First-principles data

PBE+D3 run on alpha-cristobalite SiO2 (P41212), (001) surface, 7.0 Å film finished: calculated min. direct gap = 3.632 eV; vs experimental value: bulk SiO2 (P42/mnm): optical gap = 8.75 eV (single crystal, 290 K, optical absorption threshold)